Calculated properties

## BaTiS3 (space group Amm2)
SevenNet-l3i5 (machine-learned potential) results
atomic volume: 22.7 Å³/atom
experiment: BaTiS3 (P63/mmc): volume 22.92 Å³/atom (diffraction)

## RuPtNi2Si4 (space group Pm, no. 6), +1.5% [100] uniaxial strain
PET-MAD-S 1.6 (machine-learned potential) results
atomic volume: 13.2 Å³/atom

## Y2Ga3AlN6 (space group P3m1, no. 156)
DFT-PBEsol results
atomic volume: 10.9 Å³/atom

## SiGe2 (space group P-3m1, no. 164)
DFT-PBEsol results
atomic volume: 21.8 Å³/atom

## BiGaO3 (space group I4/mcm, no. 140)
MACE-MPA-0 (machine-learned potential) results
atomic volume: 12.0 Å³/atom

## Sc2Ag5Al (space group R-3m), -3% uniaxial strain along [11-20]
DFT-PBE results
atomic volume: 18.3 Å³/atom

## rocksalt AlN, biaxial ε_∥ = +1%, (111) plane
MEAM (force field) results
atomic volume: 8.7 Å³/atom
experiment: unstrained AlN (P63mc): volume 10.43 Å³/atom (diffraction)

## BaGaGeH (space group P3m1, no. 156)
DFT-PBE results
atomic volume: 21.9 Å³/atom